Q: What does DFT (PBE) give for AlN (P-6m2)?
A: The mean atomic volume is 9.0 Å³/atom.
Experimentally, AlN (P63mc) has a volume of 10.43 Å³/atom (diffraction).

Task: estimate the HSE06@PBE result for MgCdZn₂O₄ (Pm) (-1% uniaxial strain along [001]).
Answer: calculated bandgap 2.41 eV

Task: estimate the PET-OMat-S (machine-learned potential) result for orthorhombic chromium monoboride (-2% uniaxial strain along [010]).
Answer: strain energy 5.937 meV atom⁻¹ and uniaxial stress σ (positive in tension) -11.45 GPa

Q: What does r²SCAN+rVV10 give for Ba2FeNbO6 (P4/mmm) (-3% biaxial strain in the (110) plane) (remark: not the ground state)?
A: The magnetization M is 0.47 μB/atom.

Q: What does HSE06 hybrid DFT give for chalcopyrite copper gallium diselenide (at 2 GPa)?
A: The calculated lowest direct bandgap is 1.423 eV.
As measured, CuGaSe2 (chalcopyrite, I-42d) at ambient pressure has a band gap of 1.7 eV.

Q: What does r2SCAN meta-GGA give for Hf₂SnSiO₈ (I4̄m2) (-1.5% biaxial strain in the (110) plane)?
A: The CBM effective mass is 0.59 m_0.

Task: estimate the PET-OMat-S (machine-learned potential) result for AuCu₂I₃ (P3m1) (+1.2% uniaxial strain along [11-20]).
Answer: strain energy 0.400 meV atom⁻¹ and uniaxial stress σ (positive in tension) 0.349 GPa

Task: estimate the DFT-LDA result for epsilon-FeSi (P213) (-1% biaxial strain in the (111) plane).
Answer: mean atomic volume 10.4 Å³/atom

Task: estimate the DFT (PBE) result for FeB-type titanium monosilicide (Pnma) (-1.2% biaxial strain in the (100) plane).
Answer: maximum distance from Si to its first-shell neighbors 2.776 Å and relative change in the (100) interplanar spacing 1.085 %

Q: What does DFT (PBEsol) give for BiCu₃S₃ (R3̄) (+0.8% biaxial strain in the (0001) plane)?
A: The relative change in the (0001) interplanar spacing is -0.696 %.

Q: What does DFT (PBE) give for Ta₂NbSi₆ (C222) (+2.4% uniaxial strain along [010])?
A: The mean atomic volume is 14.9 Å³/atom.

Task: estimate the WC result for VFeSb (F4̄3m).
Answer: formation energy from the elements -0.17 eV per atom

Q: What does r2SCAN meta-GGA give for CaNbO₃ (Pm3̄m) (at 20 GPa)?
A: The softest optical mode frequency at q = 0 (negative if unstable) is 63.43 cm⁻¹.

Q: What does DFT (PBEsol) give for PtPdGeSi (Pmn21) (+1% uniaxial strain along [001])?
A: The density of states within about 0.2 eV of the Fermi energy is 0.263 states/eV per atom, the strain energy is 0.753 meV atom⁻¹ and the uniaxial stress σ (positive in tension) is 1.458 GPa.

Q: What does GFN1-xTB (tight binding) give for Cu₂BrI (Pmc2₁)?
A: The CBM effective mass is 0.23 m_0.

Task: estimate the DFT (PBEsol) result for WAl3 (I4/mmm).
Answer: mean atomic volume 15.0 Å³/atom